HfGe2 (Cmcm), (010) biaxial strain, ε = -1.5% | MACE-MPA-0 (machine-learned potential) | average volume per atom 17.5 A^3/atom [expt.: unstrained HfGe2 (Cmcm): volume 18.03 Å³/atom (diffraction)]
Fe2CoPtNi2 (P4mm), -2.4% biaxial strain in the (110) plane | PBEsol+SOC | magnetization M 1.43 μB per atom
ZrZnIn2N4 (Pm) | r²SCAN | ρ 6.254 g/cm3 | average distance from each atom to its closest neighbor 2.071 Å | cell length a 5.584 Å | cell length b 3.525 Å | unit-cell parameter c 5.966 Å | β (conventional cell) 90.54 degrees
Be2CdZnSe4 (P3m1) | r²SCAN | static k value 8.8
InAl3Sb4 (I-42m), -2% biaxial strain in the (100) plane | r²SCAN | static k value 12.5
Ti4CAs2N (P-3m1), lattice parameters set to Ti4CSb2N values | PBEsol | ρph(300 K) in the ab plane 39.29 micro-ohm cm | phonon-limited electrical resistivity ρc at 300 K 59.57 micro-ohm cm | total EPC strength λ 0.628 | electronic MFP λe (T = 300 K) 3.682 nm
TlSrFCl2 (P21/m) | rVV10 | calculated E_gap 3.84 eV
BeCN2 (I-4m2), (001) biaxial strain, ε = +1.5% | PET-OMat-S (machine-learned potential) | average volume per atom 9.9 A^3/atom
Al4Mn3Fe (P4/mmm) | r²SCAN | lowest zone-center optical phonon frequency (negative if imaginary) 114.3 cm-1
Al3Ru2 (I4/mmm), uniaxially strained by -1% along [100] | r2SCAN+rVV10+SOC | average volume per atom 13.4 A^3/atom
L12 Ni3Cr (Pm-3m), uniaxially strained by -1% along [001] | MEAM (force field) | average volume per atom 11.1 A^3/atom
InZnNO (Pmc21) | r²SCAN | calculated E_gap 0.20 eV
TiRhSn (P63/mmc) | PET-OMAD-S (machine-learned potential) (remark: without LO-TO splitting) | highest phonon wavenumber at q = 0 (without LO–TO splitting) 261 cm-1
CeC2 (I4/mmm) | SevenNet-0 (machine-learned potential) | lowest zone-center optical phonon frequency (negative if imaginary) 241.5 cm-1
Ba4PBiO (I4mm) | vdW-DF-cx | effective mass of electrons 0.19 m_e
Tl4GeBi2S (I-42m) | SCAN+rVV10 | E_form 0.12 eV atom⁻¹
Hg3BeTe4 (P3m1) | SevenNet-0 (machine-learned potential) | polycrystalline shear modulus in the Voigt-Reuss-Hill approximation 9.44 GPa | modulus of elasticity (Hill average) 26.21 GPa | elastic tensor component C11 48.81 GPa | elastic tensor component C12 33.61 GPa | elastic tensor component C13 28.41 GPa | elastic tensor component C33 76.64 GPa
WSiGe (P3212) | BEEF-vdW | polycrystalline shear modulus in the Voigt-Reuss-Hill approximation 121.3 GPa | modulus of elasticity (Hill average) 300.9 GPa | elastic tensor component C11 348.8 GPa | elastic tensor component C12 75.63 GPa | elastic tensor component C13 130.5 GPa | elastic tensor component C33 376.0 GPa
PdBaSi2 (R-3m) | SCAN | DOS within ~0.2 eV of EF 0.339 states/eV per atom | mean carrier speed at the Fermi energy 5.735 10⁵ m/s
AuNiCaSi2 (I-4m2) | HSE12s | elastic tensor component C33 193.4 GPa | elastic tensor component C44 53.58 GPa | ν_VRH 0.309 | polycrystalline longitudinal elastic wave velocity vl 5.003 km/s | vt (polycrystal) 2.628 km/s | Debye temperature from elastic wave velocities 340.3 K
K3OI (Pm-3m) | r2SCAN+D4 | calculated E_gap 1.62 eV
NbS (P-6m2), -1% biaxial strain in the (10-10) plane | r²SCAN (remark: without LO-TO splitting) | highest phonon wavenumber at q = 0 (without LO–TO splitting) 374 cm-1
B2 ZnLu (Pm-3m) | BLYP | DOS within ~0.2 eV of EF 0.906 states/eV per atom | mean carrier speed at the Fermi energy 3.774 10⁵ m/s
NiRh2MgC (P4/mmm), (110) biaxial strain, ε = -2.4% | HISS | lowest zone-center optical phonon frequency (negative if imaginary) 101.9 cm-1